Simulation summary

compound, space group, case, experimental value, functional, remark, highest optical phonon frequency at Γ [1/cm]
Cd3ZnS2Se2, "Cmm2, no. 35", -, -, PBEsol, without LO-TO splitting, 279
Ba2PbGeF12, C2/m, -, -, PET-MAD-S 1.6 (machine-learned potential), without LO-TO splitting, 628
vacancy-ordered double perovskite Cs2SnCl6, Fm-3m, +1% biaxial strain in the (001) plane, "unstrained Cs2SnCl6 (vacancy-ordered double perovskite, Fm-3m): highest zone-centre phonon 308 cm⁻¹ (powder, Raman spectroscopy)", PBE, without LO-TO splitting, 282
SnSi5, "P3m1, no. 156", -, -, LDA, without LO-TO splitting, 492
PbSe, -, nanosheet, -, PBEsol, without LO-TO splitting, 171
quartz (SiO2), "P3_121, no. 152", ε_biax = -1% in the (0001) plane, "unstrained SiO2 (P3221): highest zone-centre phonon 1157 cm⁻¹ (1.5 K, infrared reflectivity fit)", PET-OMat-S+D3(BJ) (machine-learned potential), without LO-TO splitting, 1128
Sc2Ti2Se7, "C2/m, no. 12", -, -, MACE-MPA-0 (machine-learned potential), without LO-TO splitting, 255
PbHg2I6, "R3m, no. 160", -, -, MACE-MPA-0+D3(BJ) (machine-learned potential), without LO-TO splitting, 133
akimotoite (MgSiO3), -, -, "highest zone-centre phonon 802 cm⁻¹ (powder, 293 K, Raman spectroscopy)", rigid-ion Morse (force field), without LO-TO splitting, 919
Cd3ZnSe4, "Pm, no. 6", at 2 GPa, -, Stillinger-Weber (force field), without LO-TO splitting, 314
Hg2ZnTe3, C2, -, -, PET-OMat-S+D3(BJ) (machine-learned potential), without LO-TO splitting, 199
ZrSiC2, P3m1, -, -, PET-OMat-S (machine-learned potential), without LO-TO splitting, 793
GeS, -, "nanosheet, uniaxial strain of +1.5% parallel to the shortest primitive vector, no Poisson relaxation", -, SevenNet-0 (machine-learned potential), without LO-TO splitting, 231
MgCr2S4, "Fd-3m, no. 227", keeping the CdCr2S4 lattice, -, PBEsol, without LO-TO splitting, 362
2H-WSe2, -, "(0001) biaxial strain, ε∥ = +2%, ε⊥ = 0", unstrained WSe2 (P63/mmc): highest zone-centre phonon 310 cm⁻¹ (resonant Raman scattering), PBE+D3(BJ), without LO-TO splitting, 301
CsAu, Pm-3m, -, -, PBEsol, without LO-TO splitting, 60